Simulation summary

At the r2SCAN+rVV10 level, Cs2MgCrCl6 [C2/m] shows a calculated direct band gap of 1.15 eV.
According to DFT-PBE, YZnB4 [Cmmm, No. 65] has an atomic volume of 10 Å^3/atom.
According to hybrid DFT (HSE06), Na9Sm6NbO16 [P2] (remark: 4f levels left out) has a calculated energy gap of 4.5 eV.
At the DFT (r2SCAN) level, Li3BN2 [C2/m, No. 12] shows a calculated density of 1.79 g/cm3, a formation energy ΔE_cp relative to the most competing phases of 19 meV per atom and a cohesive energy (E_coh) of 4.36 eV atom⁻¹. In the lab, Li3BN2 (α, tetragonal, P42212) shows a density of 1.75 g/cm³ (experimental density).
According to r2SCAN+rVV10, RbTl3S4 [P4/mcc, No. 124] has an elastic shear modulus of 16 GPa and a modulus of elasticity of 40 GPa.
According to DFT-PBEsol, B32 LiIn (compare: mixture) has a GGA-PBEsol atomic volume of 19.47 Å^3/atom and a PBEsol formation enthalpy ΔH_f at 0 K of -0.302 eV atom⁻¹. As measured, it has a volume of 19.53 Å³/atom (diffraction).
According to DFT-PBE, Y3Mg4Al2 [P-62m, No. 189] has an E_form of -0.3 eV atom⁻¹.
According to AFQMC on cohesion (with the RPA's size correction), calcite-type AlBO3 [R-3c, No. 167] has a cohesive energy from auxiliary-field quantum Monte Carlo of 6.60 eV atom⁻¹ and a fraction of the cohesive energy due to electron correlation of 28 %.
According to DFT (r2SCAN), Gd2BeSi2 [P4/mbm, No. 127] has a largest atomic magnetic moment of 7.12 μB, a saturation magnetisation μ_0M_s of 0.00 T, an absolute spin polarisation at the Fermi level of 0.0 % and an energy of the lowest non-ferromagnetic order relative to the ferromagnetic state of -26 meV per magnetic atom.
At the DFT (r2SCAN) level, Ba9Ni [R3m, No. 160] shows an atomic volume of 59 Å^3/atom.
According to DFT-PBEsol, KV2F6 [P4/mmm, No. 123] has an atomic volume of 14 Å^3/atom.
At the r2SCAN+D4 level, příbramite (CuSbSe2) shows an atomic volume of 24 Å^3/atom.
At the DFT (r2SCAN) level, KScO2 [R-3m] shows an energy change ΔE on splitting off solid K2O of 1.41 eV per formula unit.
According to DFT (r2SCAN), RbHF2·H2O [Pc, No. 7] has a calculated density of 2.59 g/cm3, a formation energy ΔE_cp relative to the most competing phases of 33 meV per atom and a cohesive energy (E_coh) of 3.56 eV atom⁻¹.
At the derived from the RPA on formation and cohesion (on PBEsol's orbitals) level, Li2AgSn2 [I41/amd] shows a formation energy per lithium atom in the random phase approximation of -0.85 eV.
At the hybrid DFT (HSE06) level, Cs2KFeF6 [P4/mmm] shows a lowering of the HSE06 energy gap when all spins are set parallel of 0.31 eV and a HSE06 electronic gap with all magnetic moments aligned parallel of 3.56 eV.
At the DFT (r2SCAN) level, CaAl2SiO6 [C2] shows an E_form of -3.3 eV atom⁻¹. Measurements on CaAl2SiO6 (phase not stated) find a formation enthalpy of -3293 kJ/mol, or -3.4132 eV/atom (298 K).
At the DFT (r2SCAN) level, Nb2Be3Al [R-3m] shows a calculated density of 5.23 g/cm3, a formation energy ΔE_cp relative to the most competing phases of 23 meV per atom, a cohesive energy (E_coh) of 4.95 eV atom⁻¹ and a DOS(E_F) of 0.66 per eV per atom.
According to DFT (r2SCAN), ScNp2O6 [Immm, No. 71] has an atomic volume of 12 Å^3/atom.
At the r2SCAN+rVV10 level, ordered Sr0.5Ca0.5S [P4/mmm, No. 123] shows an atomic volume of 25 Å^3/atom.
At the r2SCAN+U level, CoMn3O8 [Pm, No. 6] shows a calculated density of 4.97 g/cm3 and a formation energy ΔE_cp relative to the most competing phases of 46 meV per atom.
At the DFT (r2SCAN) level, Mg3SiSe4Cl2 [Pnma] shows a magnetic moment per atom of 0.0 μ_B/atom.
At the DFT (r2SCAN) level, ScCoH3 [Cmcm, No. 63] shows a magnetic moment per atom of 0.0 μ_B/atom.
According to r2SCAN+rVV10, InCl [Pnma, No. 62] has an E_form of -1.0 eV atom⁻¹. In experiments on InCl (P213), the formation enthalpy is -44.5 kcal/mol (298 K).
According to DFT (r2SCAN), CrB3C [Pmn2_1, No. 31] has an elastic shear modulus of 203.2 GPa and a modulus of elasticity of 493 GPa.
At the r2SCAN+rVV10 level, ThSeS [Pnma, No. 62] shows a ΔE for loss of solid elemental Se of 2.60 eV per Se atom and a relative mass loss Δm/m_0 for the first Se removal step of 23.0 %.
According to r2SCAN+U, orthorhombic CaVO3 has a calculated density of 4.29 g/cm3 and a formation energy ΔE_cp relative to the most competing phases of -7 meV per atom. Experiment gives it a density of 4.291 g/cm³ (perovskite type, X-ray cell volume).
At the DFT (r2SCAN) level, CrIr3B [P63/mmc] shows an E_form of 0.0 eV atom⁻¹.
According to hybrid DFT (HSE06), BaCeW2N6 [Amm2, No. 38] has a calculated energy gap of 0.7 eV.
At the a study of an altermagnet's splitting in HSE06 (with r2SCAN+U's k-mesh correction) level, Mn2FeF6 [P4_2/mnm, No. 136] (remark: from a coarse k-mesh) shows an average altermagnetic spin splitting (HSE06) of 0.021 eV.
According to PBEsol+DMFT at 600 K with a fixed double counting, LiFe6Ge6 [P6/mmm] (double counting: fixed, kelvin: 600) has a relative DMFT spectral weight of the magnetic ions at the poorer gap edge (taken as 0 for no gap or a gap set by a wide band) of 0.0 %.
According to DFT-PBE, Ca2ScRh3 [R-3m] has a calculated density of 6.15 g/cm3, a formation energy ΔE_cp relative to the most competing phases of 58 meV per atom, a cohesive energy (E_coh) of 4.71 eV atom⁻¹ and a DOS(E_F) of 0.74 per eV per atom.